{"compound": "triclinic Cu₂Sn₂As₂PSb", "space_group": "No. 1", "method": "DFT (PBEsol)", "formation energy [eV per atom]": 0.03}
{"compound": "monoclinic Cr₃CoTe₈", "space_group": "No. 12", "method": "r2SCAN+rVV10", "lattice constant a [Å]": 12.01, "lattice constant b [Å]": 7.628, "lattice constant c [Å]": 8.927, "density [g/cm³]": 6.778, "mean distance to the nearest neighbour [Å]": 2.621, "β of the conventional cell [°]": 132.2}
{"compound": "cubic AuZnGe", "space_group": "No. 216", "system": "point defect Mg_Zn, on 1 of 8 sublattice sites", "method": "r2SCAN meta-GGA", "lattice constant a [Å]": 6.092, "mean distance from the doped site to its 4 nearest neighbours [Å]": 2.670, "change in volume per atom [%]": 0.765}
{"compound": "rhombohedral potassium metaniobate", "system": "point defect Ca_Nb, on 1 of 7 sublattice sites", "method": "r2SCAN+rVV10", "net spin moment of the cell [μB]": 3, "largest spin moment on one atom [μB]": 0.650}
{"compound": "monoclinic ZrCl₂I₂", "space_group": "No. 13", "system": "point defect Br_Cl, on 1 of 12 sublattice sites", "method": "DFT-LDA", "remark": "doubtful: it includes the strain energy of another functional's geometry", "substitution energy [eV]": 0.37}
{"compound": "monoclinic Ba₄Sr₄Ge₄AsSe₁₅", "space_group": "No. 8", "method": "r2SCAN meta-GGA", "largest spin moment on one atom [μB]": 0.385}
{"compound": "(100) tetragonal MgIrGe surface", "space_group": "No. 129", "system": "slab thickness = 12.2 Å", "method": "TM", "computed band gap [eV]": 0.00}
{"compound": "chalcopyrite magnesium silicon diphosphide", "system": "point defect Nb_Si, on 1 of 10 sublattice sites", "experiment": "undoped MgSiP2 (chalcopyrite, I-42d): band gap 2.34 eV (UV-vis-NIR transmittance)", "method": "GAM", "computed widest gap near the Fermi level [eV]": 0.866, "computed gap between filled and empty levels [eV]": 0.540}
{"compound": "(110) tetragonal Fe₂Pt₃Ni surface", "space_group": "No. 123", "system": "slab thickness = 5.7 Å", "method": "DFT (PBEsol)", "surface energy [J/m²]": 2.53}
{"compound": "(111) cubic Sc₂Ni₆B surface", "space_group": "No. 225", "system": "slab thickness = 13.0 Å", "method": "r2SCAN meta-GGA", "mean distance to the nearest neighbour [Å]": 2.102, "distance between the film's outermost nuclei [Å]": 11.10, "shortest distance between two atoms [Å]": 1.931}
{"compound": "rhombohedral Mn₅Al₈", "system": "point defect Pd_Al (next to 9 Al and 3 Mn), on 1 of 16 sublattice sites", "method": "MACE-MPA-0 (machine-learned potential)", "substitution energy [eV]": -1.33}
{"compound": "(110) tetragonal Ru₂PtNiAl₄ surface", "space_group": "No. 123", "system": "slab thickness = 8.5 Å", "method": "r2SCAN meta-GGA", "work function [eV]": 4.90}
{"compound": "Pd₅Ag", "system": "(010)-oriented film, approximately 12 Å thick", "method": "HSE06 hybrid DFT", "density of states within about 0.2 eV of the Fermi level [states/eV per atom]": 0.856}
{"compound": "monoclinic MgVI₄", "space_group": "No. 10", "system": "2D sheet, 1-layer-thick film", "method": "HISS", "electron effective mass [electron masses]": 0.33}
{"compound": "rhombohedral CsRbHCl", "space_group": "No. 160", "method": "r2SCAN meta-GGA", "lattice constant a [Å]": 4.596, "lattice constant c [Å]": 22.84}
{"compound": "corundum-type divanadium trioxide", "space_group": "No. 167", "system": "point defect Mn_V, 25% Mn substitution", "method": "rVV10", "density of states within about 0.4 eV of the Fermi level [states/eV per atom]": 0.717, "spin polarisation near the Fermi level [%]": 67.03, "net spin moment of the cell [μB]": 10.03, "largest spin moment on one atom [μB]": 4.148}